| Compound | Space group | Case | Functional | Remark | Result | measured |
|---|---|---|---|---|---|---|
| B2AsP | P-4m2 | - | CAM-B3LYP | - | calculated Eg 4.67 eV | - |
| ZnN6 | No. 5 | biaxially strained by -1.6% in the (001) plane | DSH | - | calculated Eg 6.70 eV | - |
| Ag2Cu3Zn | P4/mmm | - | r²SCAN | - | crystal density 9.494 g/cc; mean nearest-neighbor separation 2.617 Å; lattice parameter a 2.788 Å; unit-cell parameter c 10.62 Å; average first-shell bond length around the Cu site 2.721 Å | - |
| PbB2HfSe6 | No. 148 | - | HSE06 | - | calculated lowest direct bandgap 1.900 eV | - |
| CrSrF6 | No. 149 | - | rSCAN | doubtful | electron band mass 5.85 m₀ | - |
| 1T-niobium ditelluride | No. 164 | [11-20] axis strained uniaxially by +2.25% | r²SCAN+D3(BJ) | without LO-TO splitting | highest optical phonon frequency at Γ 260 cm^-1 | unstrained NbTe2 (monoclinic distorted 1T, C2/m): highest zone-centre phonon = 254.1 cm⁻¹ (Raman spectroscopy) |
| TaNb5C3N3 | No. 156 | - | PBEsol | - | single-crystal elastic constant C33 641.3 GPa; single-crystal elastic constant C44 125.8 GPa; Poisson's ratio from the Hill-averaged bulk and shear moduli 0.282; longitudinal sound velocity vl (polycrystalline) 7.682 km s⁻¹; transverse sound velocity vt of the polycrystalline aggregate 4.232 km s⁻¹; ΘD (elastic) 637.7 K | - |
| ordered AlAs0.5P0.5 | No. 115 | - | HSE06 | - | lattice parameter a 3.943 Å; unit-cell parameter c 5.578 Å; crystal density 3.060 g/cc; mean nearest-neighbor separation 2.402 Å; average distance between Al and its 4 nearest neighbours 2.415 Å | - |